Simulation summary

Compound & Symmetry & Functional & Volume [Å³ per atom] & expt. \\
\hline
Dy3Cu2Ga3 & Cmcm & r²SCAN & 19.8 & - \\
L10 TiHg & - & DFT-LDA & 17.3 & volume 18.29 Å³/atom (diffraction) \\
Na4Al3Si3O12(OCN) & Ccc2 & r²SCAN & 14.4 & - \\
Fe2Co3Al & P-3m1 & GGA-PBEsol & 11.1 & - \\
Li2MgZrO4 & I-4m2 & r²SCAN & 9.9 & - \\
YCu & Cmcm & r²SCAN & 21.5 & - \\
mawbyite (PbFe2(AsO4)2(OH)2) & - & r2SCAN+U & 11.6 & volume 11.50 Å³/atom (diffraction) \\
Li4Sn3O8 & R-3m & r²SCAN & 11.3 & - \\